1. tetragonal ZrNb5CN5 in P4mm, -1.6% uniaxial deformation along [001]: DFT (PBEsol) (remark: doubtful) strain-induced change in total energy 5.376 meV atom⁻¹
2. Ge3Si3C2 in Pmm2, +3.6% biaxial strain in the (001) plane: DFT (PBEsol) theoretical band gap 0.00 eV
3. tetragonal Si2CGe in P-4m2, -2% uniaxial deformation along [100]: DFT (PBE) V/N 15.2 A^3/atom
4. trigonal SnPtS4 in P-3m1, biaxial ε∥ = +0.75%, (0001) plane: PBE+D3(BJ) V/N 20.1 A^3/atom
5. tetragonal LaGe2TaO8 in I-4m2: DFT (PBE) (remark: doubtful) hole conductivity effective mass (directional harmonic mean) 0.880 m0
6. LaLuSc2O6 in P-3m1: MACE-MPA-0 (machine-learned potential) bulk modulus K 144 GPa
7. orthorhombic Sn2TaGeO8 in Pmm2: SevenNet-l3i5 (machine-learned potential) (remark: without LO-TO splitting) top zone-centre optical mode 684 cm⁻¹
8. B2 TiRu in Pm-3m: revPBE average DOS within approximately ±0.2 eV of the Fermi level 0.266 states/eV per atom, mean carrier speed at the Fermi energy 6.427 10⁵ m/s
9. monoclinic AlB2N2P in Cm, -0.5% uniaxial deformation along [001]: PBE+D3(BJ) static k value 10.0
10. L12 LaTl3 in Pm-3m: LDA+SOC theoretical band gap 0.00 eV [observed: band gap 0 eV (AuCu3 type, a metal, no gap)]
11. tetragonal MnFePtNi9 in P4mm: revPBE magnetic moment per atom 1.01 μB/atom
12. HgMgSe2 in P63mc: SevenNet-l3i5+D3(BJ) (machine-learned potential) shear modulus (VRH average) 13.16 GPa, Hill Young's modulus EH 35.98 GPa, elastic tensor component C11 65.29 GPa, elastic tensor component C12 40.55 GPa, elastic tensor component C13 30.60 GPa, elastic tensor component C33 73.42 GPa
13. trigonal InGaBi2 in P3m1: r2SCAN meta-GGA average DOS within approximately ±0.2 eV of the Fermi level 0.062 states/eV per atom
14. Na4SiO4 in P-1: DFT (PBE) largest Na–ligand distance in the first coordination shell 2.505 Å
15. tetragonal SmRuSi in P4/nmm, biaxial ε∥ = +1.6%, (001) plane: LDA (VWN) magnetic moment per atom 2.00 μB/atom [observed: unstrained SmRuSi (P4/nmm): saturation moment per atom 0.05 μB (magnetization)]
16. trigonal Mg2ZnO3 in P-3m1: DFT (PBEsol) softest optical mode frequency at q = 0 (negative if unstable) 107.8 cm⁻¹, mean electronic dielectric constant ε∞ 3.518, orientationally averaged refractive index in the long-wavelength limit 1.876, Δn (ne − no) 0.002